DFT results

ordered Ba0.5Sr0.5Ga2O4 (P-31m, #162) by DFT-PBEsol -> bulk modulus 99 GPa
potassium metatantalate (Cmmm, #65) by DFT-PBEsol -> bulk modulus 142 GPa [measured: KTaO3 (cubic perovskite, Pm-3m): bulk modulus 235 GPa (adiabatic)]
Nb3Rh (Pm-3n) by DFT-PBEsol -> bulk modulus 220 GPa
BaCa3Te4 (P4/mmm) by DFT (LDA) -> bulk modulus 41 GPa
ordered YGa0.5Al0.5 (Fm-3m, #225) by MACE-MPA-0 (machine-learned potential) -> bulk modulus 65 GPa
C2 Hf3 P1 (P-3m1, #164) by SevenNet-0 (machine-learned potential) -> bulk modulus 179 GPa
ordered In0.25Ga0.25Al0.5P0.5Sb0.5 (P2, #3) by DFT-PBEsol -> bulk modulus 63 GPa
Ga4PAs2Sb (Pmm2) by PET-OMAD-S (machine-learned potential) -> bulk modulus 62 GPa
Ni1 Si1 Ti1 (P4/nmm, #129) by MACE-MPA-0 (machine-learned potential) -> bulk modulus 161 GPa
Al1 Cu2 Pt1 (P4/mmm, #123) by DFT-PBEsol -> bulk modulus 187 GPa
BeZnPb2N4 (I-4) by DFT-PBEsol -> bulk modulus 135 GPa
cobalt monosilicide (C2/m, #12) by DFT-PBEsol (remark: doubtful: it relaxed to a cell whose proportions differ from the given one's by over 8%) -> bulk modulus 198 GPa [measured: CoSi (P213): bulk modulus 207 GPa]